First-principles data

GGA-PBEsol predicts that orthorhombic PtSi (space group Pnma) has a cell volume per atom of 15 Å^3/atom. Experimentally, it has a volume of 14.95 Å³/atom (diffraction).

MACE-MPA-0 (machine-learned potential) predicts that a (112̄0) slab of GaAl₃As₄ (space group No. 160) (6.0-Å-thick slab) has a γ_surf of 0.6 J m-2.

HSE06@PBE gives Cd₆S₅Se (space group No. 8) a calculated electronic band gap of 1.9 eV.

GGA-PBE predicts that a Ga-on-Si substitution (Ga_Si) in willemite-II Si₃N₄ (substitution level 1/12) has a calculated largest eigenvalue gap in the neighborhood of the Fermi level of 3.932 eV and a calculated occupied-unoccupied gap of 0.000 eV. Experimentally, undoped Si3N4 (amorphous) has a band gap of 5.0 eV (298 K).

GGA-PBEsol predicts that a (110) slab of CsCl-type SiCo (17.7-Å-thick slab) has a D(E) averaged from about 0.2 eV below to about 0.2 eV above EF of 0.722 states/eV per atom, a spin polarization near the Fermi level of -31.26 % and a maximum site-projected spin moment of 0.594 Bohr magnetons.

GGA-PBEsol predicts that neutral Mo on the Ta site (Mo_Ta) in MoTaTe₄ (space group No. 187) (24-atom simulation cell, with respect to the elemental phases) (remark: doubtful: it includes the strain energy of another functional's geometry) has a formation energy E_f of 0.1 eV.

DFT-LDA predicts that the (100) surface of TaV (space group Cmmm) (9.6 Å film) (remark: doubtful: it includes the strain energy of another functional's geometry) has a γ_surf of 2.7 J m-2.

GGA-PBE gives the (10-10) surface of WAs (space group P63mc) (10.5 Å film) a γ_surf of -0.4 J m-2.

PET-OMat-S (machine-learned potential) predicts that a (110) slab of B2 CoAl (space group No. 221) (6.0-Å-thick slab) has a γ_surf of 2.1 J m-2.

DFT-LDA gives the (11-20) surface of MgCdTe2 (space group P3m1) (9.1 Å film) a γ_surf of 0.4 J m-2.

r²SCAN+D4 predicts that zinc-blende GaAs (space group F-43m) has a B0 of 76 GPa. Measurements on it find a bulk modulus of 75.5 GPa.

r²SCAN gives a 2D slab of orthorhombic GeS (1 monolayer) an ionization potential (IP) of 5.1 eV. In experiments on GeS (orthorhombic layered, Pnma), the ionisation energy is 5.74 eV (XPS).

optB88-vdW predicts that Sn₃SiGe₂O₁₂ (space group No. 3) (remark: doubtful) has a harmonic average of the effective mass of holes over crystal directions of 3.876 m_0.

HSE predicts that the (11-20) surface of SnGeSeTe (space group R3m) (8.5 Å film) has a calculated minimum direct band gap of 1.267 eV.

r²SCAN predicts that a 2D slab of CdTiBr₆ (remark: doubtful: it includes the strain energy of another functional's geometry) has a formation energy of -1.3 eV per atom.

GGA-PBEsol predicts that neutral Cu on the Sb site (Cu_Sb) (4-fold site) in SrCu₂Sb₂ (space group No. 129) (30-atom simulation cell, with respect to the elemental phases) has a formation energy E_f of 0.7 eV.

GGA-PBE gives a (112̄0) slab of ZnHg₂S₂Se (space group No. 156) (4.2-Å-thick slab) a γ_surf of 0.1 J m-2.

optB86b-vdW predicts that a 2D slab of BP (space group No. 187) (2 layers thick) has a cleavage energy of 0.4 J m-2.

GGA-PBE predicts that BeZn₄Se₅ (space group No. 119) has a formation energy of -0.7 eV per atom.

revTPSS predicts that MgSn5O6 (space group Pm) has an electron effective mass of 0.38 m_0.

EAM (force field) predicts that a (110) slab of FePt₂Ni (space group No. 47) (4.3-Å-thick slab) (remark: doubtful) has a γ_surf of 2.4 J m-2.

PBE+D3(BJ) predicts that a neutral vacant W site (Va_W) in 2H-WSe₂ (24-site supercell) has a mean outward NN displacement Δr around the defect of -0.037 Å and a max. displacement of host atoms of 0.052 Å.

DFT-LDA predicts that a (110) slab of zinc blende GaN (space group No. 216) (6.4-Å-thick slab) has a calculated electronic band gap of 1.5 eV. Experiment gives bulk GaN (zincblende, F-43m) a band gap of 3.3 eV (low temperature).

GGA-PBE gives Al₅P₄As (space group No. 82) a unit-cell parameter a of 8.773 Å and a c of 5.550 Å.